DFT results

Crystal; Symmetry; System; Method; Result; observed
Bi2Ru; Pnnm; -; GGA-PBEsol; "density of electronic states g(E) within roughly 0.2 eV on either side of the Fermi level 0.248 states/eV per atom; arithmetic mean of the Voigt and Reuss shear moduli 59.14 GPa; Young's modulus (Voigt–Reuss–Hill average) 149.7 GPa; Poisson's ratio from the Hill-averaged bulk and shear moduli 0.266; v_L (polycrystal) 3.894 km/s; speed of sound (shear waves, polycrystal) 2.200 km/s"; -
CaMoO6Sr2; Fm-3m; -; PW91; average volume per atom 14.3 Å^3/atom; CaMoO6Sr2 (P21/c): volume = 13.79 Å³/atom (diffraction)
L10 CoNi; -; under an applied pressure of 5 GPa; r²SCAN; magnetization M 1.27 Bohr magnetons per atom; Co0.5Ni0.5 (alloy, fcc, Fm-3m) at ambient pressure: saturation moment per atom = 1.173 μB (298 K)
Cl4Cs2InLi; P4mm; -; GGA-PBEsol; electron effective mass 0.57 mₑ; -